We ran PET-OMAD-S (machine-learned potential) on CuYGe in P6_3mc, hexagonal and found that its bulk modulus K is 90 GPa.
We ran PBEsol+D3 on LaAgOSe in P4/nmm, tetragonal (uniaxially strained by -2% along [001]) and found that its calculated VBM–CBM gap is 1.23 eV.
We ran PBEsol+SOC on EuOH in R-3m and found that its largest single-site spin moment (m_max) is 6.026 μB and its magnitude of the largest atomic orbital magnetic moment is 0.868 μB.
When MgMoN2 in P6_3/mmc, hexagonal ((10-10) biaxial strain, ε = +1.5%) is calculated with DD-r2SCANH, the calculated VBM–CBM gap is 1.29 eV.
We ran RPA@r2SCAN on calcium peroxide (CaO2) in Cmcm, orthorhombic (remark: doubtful: it includes the strain energy of another functional's geometry) and found that its ΔE_f is -2.13 eV atom⁻¹. In experiments on CaO2 (CaC2 type, I4/mmm), the formation enthalpy is -157.5 kcal/mol (298 K).
When Rh2IrSb in I4/mmm is calculated with r²SCAN, the calculated VBM–CBM gap is 0.00 eV.
We ran OFR2 on ordered Sn0.25Si0.75 in Pmmn, orthorhombic ((010) biaxial strain, ε = -2.25%) and found that its V/N is 22.4 A^3/atom.
When CaAg2SiTe4 in I-42m, tetragonal is calculated with PET-OMat-S+D3(BJ) (machine-learned potential) (remark: doubtful: it relaxed to a cell whose proportions differ from the given one's by over 8%), the lowest optical phonon frequency at Γ (imaginary shown as negative) is 37.89 1/cm.
We ran WC on Cs3Li3As2 in R-3m and found that its V/N is 32.6 A^3/atom.
We ran TM on ScAgSe2 in P-421m and found that its CBM effective mass is 0.89 m₀.
When ordered Ti3Mo0.5W0.5Co2 in I4/mmm, tetragonal is calculated with GGA-PBEsol, the calculated VBM–CBM gap is 0.00 eV.
We ran r²SCAN on gallium arsenate (GaAsO4) in I-4, tetragonal and found that its calculated E_g^dir is 4.641 eV.
We ran r²SCAN on Fe3GaZn2 in P6/mmm, hexagonal (fixed Fe3GaSn2 cell) and found that its calculated VBM–CBM gap is 0.00 eV.
When pyrite-type PdN2 in Pa-3 is calculated with r²SCAN, the V/N is 10.5 A^3/atom.
When CdAlAsS in R3m, rhombohedral (fixed CdAlSbS cell) is calculated with r²SCAN, the nearest-neighbor distance averaged over all atoms is 2.491 Å and the average As-site bond length (4 nearest neighbors) is 2.620 Å.
When Mg2NBr in R3m, rhombohedral is calculated with GGA-PBEsol, the static dielectric constant κ is 17.9.
When manganese ditelluride (MnTe2) in P-3m1, trigonal (fixed VTe2 cell) is calculated with DFT-LDA, the lowest optical phonon frequency at Γ (imaginary shown as negative) is 103.9 1/cm.
When Y3SnAs4 in Pm-3m, cubic is calculated with DFT-LDA, the bulk modulus K is 83 GPa.
When CaZrO3 in Cmcm is calculated with GGA-PBEsol, the bulk modulus K is 145 GPa. In the lab, CaZrO3 (Pnma) shows a bulk modulus of 154 GPa (high-pressure diffraction).
We ran HISS on ordered LaBr2I0.5Cl0.5 in Amm2, orthorhombic and found that its polycrystalline transverse sound velocity is 1.200 km s⁻¹ and its θ_D from elastic constants is 120.6 K.
We ran HSE12s on Cu2Au in Immm, orthorhombic and found that its D(E) averaged from about 0.2 eV below to about 0.2 eV above E_F is 0.209 states/eV per atom and its Fermi-surface average of v_F is 12.47 10⁵ m/s.
When CuInS2 in R3m is calculated with GGA-PBEsol, the lowest optical phonon frequency at Γ (imaginary shown as negative) is 43.57 1/cm and the phonon thermal conductivity perpendicular to the c-axis at 300 K is 6.130 W/m-K. Experimentally, CuInS2 (chalcopyrite, I-42d) has a thermal conductivity of 0.037 W/(cm K), or 3.7 W/(m K).
We ran MACE-MPA-0 (machine-learned potential) on CaZnRuSi2 in I-4m2, tetragonal and found that its Voigt–Reuss–Hill shear modulus is 51.02 GPa, its aggregate Young's modulus Y (VRH) is 132.4 GPa, its c11 is 149.8 GPa, its c12 is 73.09 GPa, its c13 is 89.88 GPa and its c33 is 190.2 GPa.
We ran r²SCAN on BaLaNi2Bi2 in P-3m1, trigonal (remark: without LO-TO splitting) and found that its top zone-centre optical mode is 184 1/cm.